{"formula": "MnFeGe", "sg": "Pmmn", "case": "(001) in-plane biaxial strain of +1.6%", "xc": "r²SCAN", "density of states within about 0.2 eV of the Fermi level [states/eV per atom]": 0.517, "spin polarisation near the Fermi level [%]": -35.92, "largest spin moment on one atom [μB]": 3.489, "orbital moment of the most magnetic element [μB]": 0.017, "energy relative to the unstrained cell [meV/atom]": 3.705, "mean in-plane stress, positive in tension [GPa]": 2.501}
{"formula": "C5H4Br2OS2", "sg": "C2/c", "xc": "r²SCAN+D3(BJ)", "volume [Å³/atom]": 14.8, "experiment": "volume = 15.00 Å³/atom (100 K, diffraction)"}
{"formula": "Lu6TaO12", "sg": "R-3", "case": "(0001) in-plane biaxial strain of -1%", "xc": "r²SCAN", "strain normal to the (0001) plane [%]": 0.699}
{"formula": "C14H20MnN2S10", "sg": "P-1", "xc": "PBEsol+DMFT", "largest lasting moment of a d shell in the paramagnet [μB]": 4.814, "largest instantaneous moment of a d shell [μB]": 4.833}
{"formula": "Mn6ZnSnN2", "sg": "P4/mmm", "case": "+2% uniaxial strain along [100]", "xc": "GGA-PBEsol", "magnetic moment [μB/atom]": 0.61}
{"formula": "Cd2SnO3", "sg": "P-3m1", "xc": "revTPSS", "remark": "doubtful: it includes the strain energy of another functional's geometry", "formation energy [eV/atom]": -0.99}
{"formula": "Ni2AsI", "sg": "R3m", "case": "at 1.5 GPa", "xc": "r²SCAN+rVV10", "change in volume [%]": -3.396}
{"formula": "Na2AlH5", "sg": "P4/mmm", "case": "(110) in-plane biaxial strain of +3.6%", "xc": "r²SCAN", "onset of strong absorption (10 per μm) [eV]": 5.193, "reflectance at 589 nm [%]": 7.589, "refractive index at 589 nm": 1.760, "extinction coefficient at 589 nm": 0.000, "refractive index at 193 nm": 2.607, "extinction coefficient at 193 nm": 0.847}
{"formula": "YRu3AlBi", "sg": "P-6m2", "xc": "vdW-DF-C09", "density of states within about 0.2 eV of the Fermi level [states/eV per atom]": 1.042, "spin polarisation near the Fermi level [%]": -4.74, "largest spin moment on one atom [μB]": 0.143}
{"formula": "Li4SnSiS6", "sg": "P1", "xc": "r²SCAN", "median energy of the optical transitions [eV]": 7.066}
{"formula": "BaCa2Cu2Ga2", "sg": "R-3m", "xc": "SCAN+rVV10", "remark": "doubtful: it includes the strain energy of another functional's geometry", "formation energy [eV/atom]": -0.31}
{"formula": "ZnV2Se4", "sg": "C2/m", "xc": "r²SCAN", "volume [Å³/atom]": 18.6}